PBE+D3(BJ) run on 1T-SnSe2 (P-3m1) finished: mass per unit volume = 5.985 g cm⁻³, average nearest-neighbour interatomic distance = 2.731 Å, lattice constant a = 3.842 Å, lattice constant c = 6.004 Å, average nearest-neighbor distance at the 3-coordinate Se site = 2.731 Å; vs measured: density = 6.01 g/cm³ (trigonal), a = 3.83 Å (CdI2-type layered, single crystal, HRTEM)
GGA-PBEsol run on CsRb5Au2Ge8 (cesium rubidium gold germanide) (No. 25), -1.6% biaxial strain in the (001) plane finished: directionally averaged hole effective mass (harmonic mean) = 0.471 m_0, strain energy = 2.353 meV per atom, ⟨σ∥⟩ (tension positive) = -0.661 GPa
r2SCAN+rVV10 run on VSeTe, 2D sheet, +3% uniaxial strain along a shortest lattice vector (remark: doubtful) finished: directionally averaged hole effective mass (harmonic mean) = 0.862 m_0
DFT-LDA run on RuNi3GeSi3 (R3) finished: calculated bandgap energy = 0.00 eV
rev-vdW-DF2 run on PbTiS3 (lead titanium sulfide) (No. 160), +1% uniaxial strain along [11-20] finished: strain energy = 0.533 meV per atom, uniaxial stress (tension positive) = 0.841 GPa
GGA-PBE run on Ti3Cr7Si6 (P-62m) finished: lattice constant a = 7.108 Å, lattice constant c = 4.740 Å
r2SCAN meta-GGA run on Nb2C (niobium hemicarbide) (No. 164) (remark: without LO-TO splitting) finished: ω_max(Γ) = 614 cm^-1
GGA-PBE run on TaSi2CGe2 (P3m1) finished: lattice constant a = 3.538 Å, lattice constant c = 19.93 Å, mass per unit volume = 6.065 g cm⁻³, average nearest-neighbour interatomic distance = 2.176 Å, shortest C–X distance (X in the first shell) = 1.926 Å, first-shell C bond distance (max.) = 2.112 Å